compound	space group	system	method	remark	result	observed
NbCo6Ge6	P6/mmm	(10-11) surface, 7.5 Å film	DFT-PBE	-	work function 4.77 eV	-
wurtzite MgTe	P63mc	Sb substituting for Te, 1 in 18	PET-OMat-S+D3(BJ) (machine-learned potential)	-	substitution energy 1.84 eV	-
VSnO4(100) surface	Cmmm	13.0 Å thick film	SevenNet-l3i5 (machine-learned potential)	-	surface energy 0.96 J/m2	-
B2 PdCu	Pm-3m	(110) surface, 6.3 Å film	DFT-PBEsol	doubtful	density of states within about 0.2 eV of the Fermi level 0.857 states/eV per atom	-
GeC5	P3m1	(11-20) surface, 5.5 Å film	DFT (LDA)	-	ionization energy 5.04 eV	-
marcasite-type CrSb2	-	-	DFT-r2SCAN	not the ground state	net moment 0.99 μB/atom	CrSb2 (I4/mcm): saturation moment per atom = 0.4 μB (saturation moment)
LiMoN2	Cm	Mo-site Ru, (10-10) biaxial strain ε∥ = +2% (ordered-cell indexing), 11.1% Ru	DFT-PBE	-	lattice constant a 4.957 Å; lattice constant b 2.960 Å; lattice constant c 5.701 Å; mean distance from the doped site to its 6 nearest neighbours 2.090 Å; change in volume per atom -0.631 %	-
PbSn3O4	Amm2	free-standing 2D crystal, layer count 2	optB86b-vdW	doubtful	ionization energy 5.13 eV	-
InGaBi2	R-3m	(11-20) surface, 4.3 Å film	PW91	doubtful: it includes the strain energy of another functional's geometry	surface energy 0.29 J/m2	-
Cs2AgGaCl6	P-3m1	(11-20) surface, 7.4 Å film	DFT-PBE	-	surface energy 0.10 J/m2	-
Mn6AlGaC2	Fm-3m	-	AM05	doubtful: it includes the strain energy of another functional's geometry	energy of formation -0.19 eV/atom	-
CdBiO2Br	P2_1/m	neutral Cd self-interstitial, supercell size: 30 atoms, reference: pure elements	PET-OMat-S+D3(BJ) (machine-learned potential)	-	defect formation energy 1.83 eV	-
GaAl3O6	R3	neutral O-site vacancy (site 1 of 2), supercell of 40 atoms	DFT-PBE	-	mean outward shift of the defect site's first shell of neighbours -0.025 Å; largest shift of a host atom 0.206 Å	-
CaBi2(001) surface	Cmcm	9.1 Å thick film	revPBE+D3(BJ)	-	computed band gap 0.00 eV	bulk CaBi2 (Cmcm): band gap = 0 eV (a metal, no gap)
V2B3	Cmcm	(001) surface, 7.5 Å film	DFT-r2SCAN	doubtful: it includes the strain energy of another functional's geometry	surface energy 3.69 J/m2	-
Ga2SbAs	P-4m2	neutral Sb on the As site, supercell of 32 atoms	DFT-PBEsol	-	mean outward shift of the defect site's first shell of neighbours 0.125 Å; largest shift of a host atom 0.140 Å	-
HfSn3Se2S6	-	sheet	DFT-PBE	-	electron affinity 5.76 eV	-
B1 PbTe(001) surface	-	16.1 Å thick film	WC	doubtful: it includes the strain energy of another functional's geometry	surface energy 0.26 J/m2	-
CsMn2P2	I4/mmm	Cs-site Ba, 1-in-5 replacement	DFT-PBEsol	-	substitution energy -1.08 eV	-
PtAu	P4/mmm	-	optB88-vdW	-	elastic Debye temperature 171.7 K	-
Y2Sc3N5(010) surface	Immm	7.0 Å thick film	DFT-PBEsol	-	ionization energy 3.36 eV	-
WSe2	-	free-standing 2D crystal	DFT-HSE06	-	ionization energy 5.51 eV	-
MnPtSb	-	thin film exposing the (110) face, approximately 11 Å thick, with Re on the outermost Mn sites	DFT-PBE	-	mean distance to the nearest neighbour 2.646 Å; height between the outermost atoms 9.259 Å; distance from a replaced site to the nearest atom of the rest of the film 2.556 Å	-
SnGeSTe(11-20) surface	R3m	6.2 Å thick film	DFT (LDA)	-	electron affinity 4.37 eV	-